First-principles data

| Crystal | Space group | System | Functional | Remark | Result | measured |
|---|---|---|---|---|---|---|
| CdHgVO4 | Cm | - | optB88-vdW | doubtful: it includes the strain energy of another functional's geometry | energy of formation -1.55 eV/atom | - |
| Al7P3As3Sb | R3m | - | r2SCAN | - | mean electron mass 0.34 m_e | - |
| elemental nitrogen | No. 15 | at p = 6 GPa | HSE06+D3(BJ) | - | computed band gap 8.61 eV | N2 (Pa-3): optical gap 8.5 eV (film, 6 K, VUV absorption) |
| Fe1 Hf4 | No. 87 | at p = 6 GPa | LDA+SOC | - | net moment 0.00 μB/atom | - |
| In2 S1 Sb2 Se2 Te3 | No. 6 | - | r2SCAN+D3(BJ) | - | energy of formation -0.23 eV/atom | - |
| Ag1 Pd2 Pt1 | No. 123 | - | r2SCAN+rVV10 | - | volume 15.4 Å³/atom | - |
| Al1 In1 Na2 S2 Se2 | No. 5 | - | LDA | - | volume 24.9 Å³/atom | - |
| Al5 Co1 | No. 140 | - | SevenNet-l3i5 (machine-learned potential) | - | energy of formation -0.34 eV/atom | - |
| CaPd2P4 | I4/mmm | - | WC | - | energy of formation -0.60 eV/atom | - |
| Al2 In1 P3 | No. 182 | -1.2% isotropic strain within the (10-10) plane | PBEsol | - | lowest optical phonon at the zone centre (negative if imaginary) 49.78 cm⁻¹ | - |
| NbCo2Zn | Fm-3m | -1.2% biaxial strain in the (001) plane | LDA | doubtful | volume 12.2 Å³/atom | - |
| Lu1 O2 Sn1 | No. 12 | - | rVV10 | - | density of states within about 0.4 eV of the Fermi level 0.134 states/eV per atom | - |
| Ag1 B2 Cu1 S2 Se2 | No. 5 | - | DD-RSH-CAM | - | computed band gap 2.89 eV | - |
| Ca2 N2 S1 | No. 15 | ε_[010] = +0.8%, uniaxial | r2SCAN | - | volume 17.5 Å³/atom | - |
| Ba2SrZn2 | P-3m1 | - | PBEsol | - | bulk modulus 18 GPa | - |
| Br1 Cl4 I1 Rb2 Se1 | No. 107 | - | PET-OMat-S (machine-learned potential) | - | volume 34.2 Å³/atom | - |
| Hf1 S6 Sn1 Zr1 | No. 146 | - | HSE06+D3(BJ) | - | mean electron mass 0.53 m_e | - |
| Ca2 In1 O6 Sb1 | No. 12 | - | PBEsol | - | hole mass (harmonic mean over directions) 1.679 m_e; shear modulus (Hill average) 63.23 GPa; Young's modulus (Hill average) 166.3 GPa; Poisson's ratio (Hill average) 0.315; longitudinal speed of sound in a polycrystal 6.572 km/s | - |
| Al2 La6 O1 | No. 225 | - | r2SCAN+SOC | - | density of states within about 0.2 eV of the Fermi level 0.908 states/eV per atom | - |
| Na1 O6 Pb2 Ru1 | No. 146 | - | rev-vdW-DF2+U | - | net moment 0.11 μB/atom | - |
| Au2 Cd1 La1 | No. 225 | - | r2SCAN+SOC | - | computed band gap 0.00 eV | - |
| In3 S1 Se1 Te1 | No. 156 | - | PBEsol | - | resistivity times mean free path, ρλ (along c) 13.41 10⁻¹⁶ Ω m²; Poisson's ratio (Hill average) 0.377; longitudinal speed of sound in a polycrystal 3.348 km/s; transverse speed of sound in a polycrystal 1.486 km/s; elastic Debye temperature 170.5 K | - |
| InAl3P3Bi | P3m1 | at 1.5 GPa | PBEsol | without LO-TO splitting | top optical phonon 438 cm-1 | - |
| H1 S2 Ta1 | No. 160 | - | optB88-vdW | - | hole mass (harmonic mean over directions) 0.940 m_e; shear modulus (Hill average) 37.56 GPa; Young's modulus (Hill average) 93.44 GPa; elastic constant C11 238.8 GPa; elastic constant C12 75.63 GPa | - |